Simulation summary

We ran DFT-PBEsol on cubic MgO (space group F-43m) and found that its volume is 11.9 Å³ per atom. Experiment gives MgO (Fm-3m) a volume of 9.31 Å³/atom (296 K, diffraction). We ran DFT (LDA) on tetragonal F₆Li₂Pt (space group P4₂/mnm) and found that its volume is 10.2 Å³ per atom. Experiment gives F6Li2Pt (P42/mnm) a volume of 10.93 Å³/atom (150 K, diffraction). When hexagonal AsTi (space group P6₃/mmc) is calculated with DFT-PBE, the volume is 17.5 Å³ per atom. When orthorhombic Ga₈PtZn (space group C222) is calculated with DFT-PBE, the volume is 18.7 Å³ per atom. When orthorhombic NiPtSi₂ (space group Pmc2₁) is calculated with DFT-PBEsol, the volume is 13.3 Å³ per atom. We ran MACE-MPA-0 (machine-learned potential) on monoclinic DyNbO₄ (space group P2/c) and found that its volume is 12.6 Å³ per atom. When tetragonal InTe (space group I4/mcm) is calculated with PET-MAD-S 1.6 (machine-learned potential), the volume is 33.2 Å³ per atom. In the lab, InTe (Fm-3m) shows a volume of 29.22 Å³/atom (diffraction). When hexagonal AsBrCaCd (space group P-6m2) is calculated with PET-OMAD-S (machine-learned potential), the volume is 29.8 Å³ per atom.